First-principles data

1. CsCN3 in P-1, #2: HSE06 enthalpy of formation -0.15 eV per atom
2. Sr6V5MoO18 in P-3m1, #164: r2SCAN (remark: the magnetic order is undecided) site magnetic moment (max.) 1.05 μ_B, saturation magnetization 0.02 T, magnitude of the spin polarisation P at the Fermi energy 12 %
3. PtVO4 in Cmmm, #65, temperature: 300: Boltzmann equation in the hybrid HSE06 HSE06-BTE average phonon linewidth normalized by frequency at 300 K 1.01 %, coherence fraction κC/κL at 300 K (HSE06, BTE) 0.61 %
4. CuAuWTe4 in P21/m, #11: r2SCAN average volume per atom 27.7 Å^3/atom
5. CuScTe2 in P3m1, #156, temperature: 900, bands: hse06, carriers: electrons, doping: 19: phonons at Γ and the response to a field (r²SCAN) total (electronic + ionic) dielectric constant passed to AMSET 22.8, effective polar phonon frequency in energy units 25 meV
6. AlC2P in I-42d: QSGW with the vertex vertex-corrected QSGW band gap 2.62 eV, vertex-corrected QSGW direct band gap 2.62 eV
7. MgBeSiO4(111) surface in Pnma, #62: r2SCAN surface formation energy 1.56 J/m2
8. Ga2OF4 in P21/c, temperature: 300: Boltzmann equation in the hybrid HSE06 HSE06 lattice thermal conductivity κ_lat at 300 K, averaged over x, y and z 3.8 W/mK, min. principal κL (300 K, BTE, HSE06) 2.53 W/mK, anisotropy factor κ_lat(max)/κ_lat(min) at T = 300 K from the BTE with the HSE06 hybrid functional 1.91, mean relative phonon linewidth at 300 K (HSE06) 2.6 %, coherence fraction κC/κL at 300 K (HSE06, BTE) 16.00 %
9. ScNbO4 in I-4m2: HSE06 average volume per atom 13.1 Å^3/atom
10. Ga7GeAs3S4 in Pm: r²SCAN+rVV10 ΔE vs. competing phases 36 meV atom⁻¹
11. Ba4PdP2(112) surface in I-42d, #122: r²SCAN+rVV10 surface formation energy 0.67 J/m2
12. V5WSi2 in P-4m2, #115: r2SCAN enthalpy of formation -0.48 eV per atom
13. Sc2O3 in Ia-3, #206, temperature: 300: Boltzmann equation in PET-MAD, on a structure that the potential relaxed and DFT didn't mean lattice thermal conductivity κL at 300 K (BTE, machine learning potential) 12.74 W/mK, maximum directional lattice thermal conductivity κ_lat at T = 300 K (BTE with MLIP force constants) 12.74 W/mK, κL along the lowest-κ direction at 300 K (MLIP, BTE) 12.74 W/mK, lattice thermal conductivity anisotropy ratio κ_max/κ_min at 300 K (BTE, machine-learned potential) 1.00, average isotopically pure lattice thermal conductivity at 300 K (BTE, machine-learning potential) 12.74 W/mK, average phonon broadening relative to mode frequency at 300 K from the BTE with a machine-learning force field 1.30 %; vs experimental value: thermal conductivity = 18 W/(m K) (cubic)
14. Na2PdH4 in P4/mmm, #123: r²SCAN+rVV10 B0 27 GPa
15. GeS2 in P-4m2, #115: r2SCAN magnetization M 0.00 Bohr magnetons per atom
16. Mg2GaAsN4 in I-4: HSE06 theoretical Eg 4.00 eV
17. LuScH2O2 in P-4m2: DD-r²SCANH with spin-orbit coupling Eg^dir − Eg (DD-r2SCANH) 0.54 eV
18. ZrTeSe2 in Pmn21: r²SCAN+rVV10 enthalpy of formation -1.13 eV per atom
19. Tl3AsS3 in R3m, #160: r²SCAN+rVV10 enthalpy of formation -0.39 eV per atom
20. YSbTe4 in Pm, #6: optB86b-vdW calculated density 6.33 g cm⁻³, ΔE vs. competing phases 42 meV atom⁻¹, density of states at the Fermi level 0.21 per eV per atom
21. NiTcO3 in R-3, #148: r²SCAN+U B0 190 GPa
22. rhombohedral alite (Ca3SiO5): PBE0 magnetization M 0.00 Bohr magnetons per atom
23. MgBeSe2 in I-42d, #122: HSE06 κph at 300 K along the most thermally conductive direction, from the BTE at the HSE06 level 20.08 W/mK
24. SrRu2O6 in P-31m, #162, start: r²SCAN: G0W0 from r²SCAN Eg (G0W0/r2SCAN) 1.61 eV, minimum spin-conserving direct band gap (r2SCAN+G0W0) 1.75 eV, exchange splitting of the conduction band minimum from G0W0 on top of r2SCAN 0.00 eV, spin splitting ΔE_VBM (G₀W₀/r²SCAN) 0.00 eV; vs experimental value: band gap = 0.4 eV (single crystal, 10 K, Ru L3 RIXS)